Calculated properties

Task: estimate the DFT-r2SCAN result for K3PtO2 in Pnnm.
Answer: theoretical energy gap 0.39 eV

Task: estimate the DFT-HSE06 result for SeF in P1.
Answer: theoretical energy gap 1.94 eV

Task: estimate the r2SCAN+U+rVV10 result for MnSnF4 in C2.
Answer: theoretical energy gap 3.68 eV

Task: estimate the DFT-HSE06 result for Na7U5Si4O24 in P-1.
Answer: theoretical energy gap 2.36 eV

Task: estimate the GW (G₀W₀@HSE06) result for In2SbAs in P-4m2.
Answer: theoretical energy gap 0.22 eV
Measurements on InAs0.50Sb0.50 (alloy, zinc blende, F-43m) find a band gap of 0.11 eV (film, 5 K, magneto-infrared transmission).

Task: estimate the DFT-HSE06 result for LaBe3As3 in Pnma.
Answer: theoretical energy gap 0.00 eV

Task: estimate the DFT-HSE06 result for SRO in Cm.
Answer: theoretical energy gap 1.17 eV
When SrRuO3 (Pnma) is measured, the band gap is 0 eV (a metal, no gap).

Q: What does DFT-HSE06 give for Li2FeP2O7 in P21?
A: The theoretical energy gap is 4.18 eV.

Task: estimate the DFT-r2SCAN result for HoAsSe in Pnma (remark: 4f levels left out).
Answer: theoretical energy gap 0.00 eV

Task: estimate the r2SCAN+U result for Zn3Cr4PaO12 in Im-3.
Answer: theoretical energy gap 0.00 eV

Task: estimate the DFT-HSE06 result for Na4LiCoF8 in Cmmm.
Answer: theoretical energy gap 4.11 eV

Task: estimate the DFT-HSE06 result for Co2P5O15 in P2/c.
Answer: theoretical energy gap 0.00 eV